r2SCAN predicts that tetragonal Sr2HfTiO6 (space group #123) (uniaxial [100] strain of +0.5%) has a CBM effective mass of 0.70 m0.
HSE06@PBE gives Li2SbNbO6 (space group R-3) (-1% uniaxial strain along [11-20]) a calculated Eg (direct) of 5.246 eV.
MACE-MPA-0 (machine-learned potential) predicts that trigonal AgCuIn (space group #156) has a lowest Γ-point phonon frequency excluding acoustic modes (imaginary reported as negative) of 47.96 cm^-1.
r2SCAN+rVV10 predicts that rhombohedral Ca2SrP2O8 (space group #166) (uniaxial [0001] strain of +3.6%) has an E_strain of 8.561 meV/atom and a longitudinal stress in uniaxial tension (+) or compression (−) of 6.425 GPa.
PBEsol gives rhombohedral BaAg2Pb (space group #166) a density of states within about 0.2 eV of the Fermi energy of 0.325 states/eV per atom and an average vF of 6.639 10⁵ m/s.
PBEsol gives orthorhombic Ti5V3Si8 (space group #65) a ΔHf of -0.5 eV per atom.
LDA gives trigonal Pb2GeSn (space group #156) (under 1 GPa pressure) an atomic volume of 33 Å³/atom.
HSE06 predicts that NaO3Cl (space group P21/m) has a calculated Eg (direct) of 6.889 eV.
PBE predicts that tetragonal In3PAs2 (space group #119) has a lowest Γ-point phonon frequency excluding acoustic modes (imaginary reported as negative) of 50.28 cm^-1.
PBEsol gives Fe6Co5Ni (space group Pmmm) an atomic volume of 11 Å³/atom.
rSCAN gives monoclinic HfTi3O8 (space group #12) (biaxial ε∥ = +3.6%, (001) plane) an E_strain of 29.46 meV/atom and a mean biaxial stress (tension positive) of 12.23 GPa.
HSE06 predicts that a two-dimensional (2D) nanosheet of ZrSnTe4 (remark: doubtful: this k-mesh is coarse for a metal) has an electron work function of 5.4 eV.
PBEsol gives tetragonal BaSrHf2O6 (space group #123) (remark: doubtful) a ΔHf of -3.4 eV per atom.
SevenNet-l3i5 (machine-learned potential) predicts that Zr5Al2C3 (space group R-3m) has an elastic constant C44 of 75.01 GPa.
r2SCAN gives hexagonal V2WC3 (space group #190) an atomic volume of 10 Å³/atom.
PBE+D3(BJ) gives cubic LaAlO3 (space group #221) (biaxial ε∥ = +1%, (001) plane) an E_strain of 2.436 meV/atom and a mean biaxial stress (tension positive) of 3.683 GPa.
PET-MAD-S 1.6 (machine-learned potential) predicts that Ta3C2 (space group P63/mmc) has an atomic volume of 13 Å³/atom.
r2SCAN gives HCrO2 (space group Pmn21) (remark: not the ground state; doubtful) an energy relative to the Cmcm phase of -38.15 meV/atom.
PBE gives trigonal Co2Ni2CuPd (space group #156) a unit-cell parameter a of 2.577 angstrom, a lattice parameter c of 24.97 angstrom, a crystallographic density Dx of 9.369 g cm⁻³, an average nearest-neighbor distance ⟨dNN⟩ of 2.488 angstrom, a shortest center-to-vertex distance in the Cu coordination polyhedron of 2.551 angstrom and a longest Cu–neighbour distance in the first coordination sphere of 2.577 angstrom.
PBE gives alpha-cristobalite GeO2 (space group #92) a lowest Γ-point phonon frequency excluding acoustic modes (imaginary reported as negative) of 66.79 cm^-1, a one-third of the trace of the high-frequency dielectric tensor of 2.899, a zero-frequency electronic refractive index (directional average) of 1.703 and a birefringence n∥ − n⊥ relative to the optic axis of -0.009. In the lab, GeO2 (P42/mnm) shows an electronic permittivity of 4.4 (along c). In the lab, GeO2 (hexagonal, P3121) shows a size of the birefringence of 0.04. In the lab, GeO2 (quartz, P3121) shows a refractive index of 1.735.
PBE gives wurtzite HgTe (space group #186) (+2.4% biaxial (11-20) strain at constant perpendicular cell length) an average nearest-neighbor distance ⟨dNN⟩ of 2.920 angstrom, a shortest center-to-vertex distance in the Hg coordination polyhedron of 2.920 angstrom and a longest Hg–neighbour distance in the first coordination sphere of 2.948 angstrom.
PET-MAD-S 1.6 (machine-learned potential) predicts that HfZrGe2S8 (space group P422) has an atomic volume of 19 Å³/atom.
GFN1-xTB (tight binding) predicts that SiGe (space group P3m1) has an incompressibility of 77 GPa.
PBEsol gives monoclinic Mo4Se7S (space group #8) (remark: doubtful) a CBM effective mass of 0.51 m0.